DFT results

With r²SCAN, we obtain for Mg2InO2(BO3) (P2/m) a formation energy per atom of -2.59 eV/atom.

With r²SCAN, we obtain for K2LiBO3 (C2) a formation energy per atom of -2.23 eV/atom.

Calculations on Li2SiF6 (P321) with HSE06 yield a computed lowest direct bandgap of 11.02 eV.

Calculations on KScPt2 (R-3m) with r²SCAN yield a volume per atom of 26.1 Å³/atom.

With r2SCAN+D4, we obtain for PtS2 (P21/c) a formation energy per atom of -0.36 eV/atom. When PtS2 (P-3m1) is measured, the formation enthalpy is -108.8 kJ/mol.

Calculations on LaScF6 (Fm-3m) with r²SCAN yield a volume per atom of 20.6 Å³/atom.

With r2SCAN+rVV10, we obtain for FeC2N4H2 (Pnnm) a largest local moment of 3.34 μ_B and a μ_0M of 0.00 T.

Calculations on TlHgF3 (R3c) with HSE06 yield a formation energy per atom of -1.62 eV/atom.

With r²SCAN, we obtain for high-pressure clinoenstatite (MgSiO3) (C2/c) a volume per atom of 10.1 Å³/atom. In experiments on MgSiO3 (Pbca), the volume is 10.42 Å³/atom (diffraction).

With r2SCAN+U, we obtain for Mn3OsO6 (R3) a volume per atom of 11.0 Å³/atom.

With r²SCAN, we obtain for KGaS2 (I-42d) a density ρ of 2.85 g/cm^3, a ΔE vs. competing phases of 55 meV per atom and a cohesion energy of 3.59 eV/atom.

With r²SCAN, we obtain for CaNpF5 (Cc) a density ρ of 6.92 g/cm^3, a ΔE vs. competing phases of 77 meV per atom and a cohesion energy of 5.70 eV/atom.